Computed values

With HISS, we obtain for the point defect N(O) (1-fold site) in BaH5O3Br [P4/nmm] (substituted fraction x = 1/12) (remark: doubtful) a calculated widest gap near the Fermi level of 3.814 eV.

With DFT-HSE06, we obtain for the (11-20) surface of YAgOSe [R-3m] (5.9 Å film) (remark: doubtful: the cells may differ in a second way, such as a distortion that only some of them made, so their differences needn't come from the stated change) a calculated smallest direct gap of 2.328 eV.

Calculations on the intermetallic CaScZnGa(110) surface [F-43m] (9.7 Å thick) with DFT-PBEsol yield a density of states within about 0.2 eV of the Fermi level of 0.761 states/eV per atom.

With DFT-r2SCAN, we obtain for the point defect Li(Zn) in intermetallic ZrTiZn4 [F-43m] (substituted fraction x = 1/16) (remark: doubtful) a net spin moment of the cell of 10.35 μB.

Calculations on the point defect I(Se) in rock-salt SnSe (substituted fraction x = 1/16) with DFT-r2SCAN (remark: doubtful: the cells may differ in a second way, such as a distortion that only some of them made, so their differences needn't come from the stated change) yield a lattice constant a of 6.120 Å, a mean distance from the doped site to its 6 nearest neighbours of 3.260 Å and a change in volume per atom of 4.773 %.

With HISS+SOC, we obtain for the intermetallic MgY2Ga2(100) surface [P4/mbm] (11.0 Å thick) (remark: doubtful: it includes the strain energy of another functional's geometry) a surface energy of 1.45 J/m2.

With PET-MAD-S 1.6 (machine-learned potential), we obtain for the point defect Pd(Au) in δ-AuSn [P63/mmc] (substituted fraction x = 1/16) a substitution energy of -0.70 eV.

With vdW-DF, we obtain for intermetallic Mn4Pt2CuAg [C222] (remark: not the ground state) a magnetic moment of 2.01 μB/atom.

Calculations on Ag substituting for Pd in KNaPdSe2 [Cmc21] (1 in 6) with DFT-r2SCAN yield a lattice constant a of 3.805 Å, a lattice constant b of 11.48 Å, a lattice constant c of 11.61 Å, a mean distance from the doped site to its 4 nearest neighbours of 2.623 Å and a change in volume per atom of 1.112 %.

Calculations on a (010)-oriented surface of scandium niobium phosphide (ScNbP) [Pnma] (7.1 Å thick) with vdW-DF3-opt1 yield a density of states within about 0.2 eV of the Fermi level of 0.874 states/eV per atom.

With DFT-r2SCAN, we obtain for Cd substituting for Cu in delafossite YCuO2 [R-3m] (1 in 7) a substitution energy of 1.11 eV.

Calculations on intermetallic RuAl2 [Fddd] with ωB97X yield a calculated widest gap near the Fermi level of 4.676 eV and a calculated gap between filled and empty levels of 4.676 eV. As measured, it has a band gap of 0.3 eV (polycrystal, 95% dense, Arrhenius fit of resistivity above 500 K).

With vdW-DF3-opt2, we obtain for the (001) surface of MoRu6Al5 [Immm] (19.0 Å film) (remark: doubtful: it includes the strain energy of another functional's geometry) a surface energy of 2.53 J/m2.

With DFT-PBEsol, we obtain for a (11-20)-oriented surface of gold chromium telluride (AuCrTe2) [R-3m] (5.9 Å thick) a magnetic moment of 0.75 μB/atom.

With DFT-r2SCAN, we obtain for SrAu2AlSn [P4/nmm] (remark: doubtful: two programs disagree under PBEsol) a lattice constant c of 11.00 Å.

With rVV10, we obtain for niobium vanadium sulfide (NbV3S8) [Imm2] a volume of 18.2 Å³/atom.